crystal  space group  system  functional  result  experiment
ordered AlAs$_{0.25}$P$_{0.75}$  P$\bar{4}$3m  -  PET-OMat-S (machine-learned potential)  volume 21.5 Å^3/atom  -
WTa$_2$N$_3$  P$\bar{6}$2m  -  PBEsol  elastic constant C$_{33}$ 645.9 GPa; elastic constant C$_{44}$ 163.6 GPa; isotropically averaged Drude plasma energy 4.464 eV; ω$_p$ (basal plane) 3.907 eV; intraband plasma energy for polarisation parallel to the c axis 5.408 eV; orientation-averaged ρλ product 11.82 10⁻¹⁶ Ω m²  -
fcc Au  -  -  PBEsol  highest phonon frequency at q = 0 for the cell used in the calculation 149.2 cm^-1; Poisson's ratio (Hill) 0.434; v$_L$ (polycrystal) 3.284 km s⁻¹; transverse elastic wave velocity in the polycrystal 1.123 km s⁻¹; Debye temperature (elastic) 147.9 K  Poisson's ratio 0.42 (fcc), longitudinal speed of sound 3.24 km/s (polycrystal, 295 K), transverse speed of sound 1200 m/s (293 K, hard-drawn), Debye temperature 165 K (fcc, 0 K, calorimetric)
tetragonal BaO2  I4/mmm  at 10 GPa  PBE+D3(BJ)  electron band mass 0.52 m_e  -
CsMgF3  Pm-3m  -  GW (G0W0 from PBEsol)  calculated minimum direct band gap 10.59 eV  -
In$_3$La  Pm$\bar{3}$m  -  r²SCAN+rVV10  near-Fermi-level density of states (DOS, window half-width ≈ 0.2 eV) 0.512 states/eV per atom  -
WC-type MoP  -  under 4 GPa pressure  vdW-DF-C09  near-Fermi-level density of states (DOS, window half-width ≈ 0.2 eV) 0.373 states/eV per atom; average electron speed at the Fermi level 6.439 10⁵ m/s  -
Mg2GeO4  Fd-3m  +0.75% biaxial strain in the (001) plane  PBEsol  volume 10.2 Å^3/atom  unstrained Mg2GeO4 (Fd-3m): volume 10.01 Å³/atom (diffraction)
KNa2Sb  Fm-3m  at 6 GPa  PET-MAD-S 1.6 (machine-learned potential)  volume 23.5 Å^3/atom  -
cooperite (PtS)  -  -  optB88-vdW  volume 19.1 Å^3/atom  volume 18.36 Å³/atom (diffraction)
elpasolite YNaCs$_2$F$_6$  -  -  WC  calculated minimum direct band gap 7.156 eV  -
MgBe2N2  P-3m1  -  AM05  calculated VBM–CBM gap 4.00 eV  -